{"compound": "GaAsS4", "space_group": "I-4", "method": "r2SCAN+D4", "calculated band gap Eg [eV]": 2.0}
{"compound": "GaInZrHf", "space_group": "P4mm", "method": "r2SCAN", "calculated band gap Eg [eV]": 0.0}
{"compound": "D022 vanadium trialuminide", "system": "+1.6% uniaxial strain along [100]", "method": "TM", "calculated band gap Eg [eV]": 0.0}
{"compound": "RuLiF6", "space_group": "P312", "system": "+1% biaxial strain in the (11-20) plane", "method": "QSGW", "calculated band gap Eg [eV]": 6.7}
{"compound": "ordered TaW0.5Mo0.5", "space_group": "P4/mmm", "method": "HISS+SOC", "calculated band gap Eg [eV]": 0.0}
{"compound": "ScTaMo4", "space_group": "F-43m", "method": "optB88-vdW", "calculated band gap Eg [eV]": 0.0}
{"compound": "Si7C", "space_group": "Pmm2", "system": "+2.4% uniaxial strain along [010]", "method": "WC", "calculated band gap Eg [eV]": 0.0}
{"compound": "MgCdGe2Bi2As2", "space_group": "C2", "method": "r2SCAN0", "remark": "doubtful: the run may have ended in a false, metastable or unconverged electronic or spin state", "calculated band gap Eg [eV]": 0.3}
{"compound": "Zn7S2Se3Te2", "space_group": "R3m", "method": "HSE12s", "calculated band gap Eg [eV]": 1.4}
{"compound": "Ti4N3", "space_group": "Cmmm", "system": "-2.25% uniaxial strain along [010], other dimensions held", "method": "HSE06", "calculated band gap Eg [eV]": 0.0}
{"compound": "Mg3Ba", "space_group": "P63/mmc", "system": "on the lattice of CaMg3", "method": "mBEEF", "calculated band gap Eg [eV]": 0.0}
{"compound": "InGaSTe", "space_group": "Pm", "method": "DD-r2SCANH", "calculated band gap Eg [eV]": 1.3}
{"compound": "LaGeN2F", "space_group": "Cmcm", "system": "-1.6% uniaxial strain along [100]", "method": "r2SCAN", "calculated band gap Eg [eV]": 1.9}
{"compound": "La2AgAuIn2Ga4", "space_group": "C2", "system": "+1.6% biaxial strain in the (001) plane, other dimensions held", "method": "HSEsol+SOC", "calculated band gap Eg [eV]": 0.0}
{"compound": "TlAlK2Te4", "space_group": "I-42m", "method": "HSE06", "calculated band gap Eg [eV]": 1.4}
{"compound": "Li6OTe2", "space_group": "P-3m1", "method": "HSE06", "calculated band gap Eg [eV]": 2.4}
{"compound": "NbAs (niobium monoarsenide)", "space_group": "I41md", "system": "+5.4% shear strain between [100] and [001]", "method": "HSE06", "calculated band gap Eg [eV]": 0.0, "observed": "unstrained NbAs (I41md): band gap 0 eV (metallic, no gap)"}
{"compound": "LiAgO2", "space_group": "Pmna", "system": "on the lattice of PdAgO2", "method": "HSE06", "calculated band gap Eg [eV]": 1.7}
{"compound": "Ru6TiTa", "space_group": "P4/mmm", "method": "HISS+SOC", "calculated band gap Eg [eV]": 0.0}
{"compound": "SO3 (sulfur(VI) oxide)", "space_group": "P21/c", "system": "+0.75% biaxial strain in the (001) plane", "method": "DD-RSH-CAM", "calculated band gap Eg [eV]": 10.9}
{"compound": "AuAgBa2Sb2", "space_group": "Pc", "method": "optPBE-vdW", "calculated band gap Eg [eV]": 0.0}
{"compound": "NiPtMoTi", "space_group": "Pmmm", "system": "on the lattice of VMoPtNi", "method": "WC", "calculated band gap Eg [eV]": 0.0}
{"compound": "Nb5V", "space_group": "Cmmm", "system": "at 7.5 GPa", "method": "HISS", "remark": "doubtful: it relaxed to a cell whose proportions differ from the given one's by over 8%", "calculated band gap Eg [eV]": 0.0}
{"compound": "PtIr", "space_group": "R-3m", "system": "on the lattice of IrRh", "method": "LDA", "calculated band gap Eg [eV]": 0.0}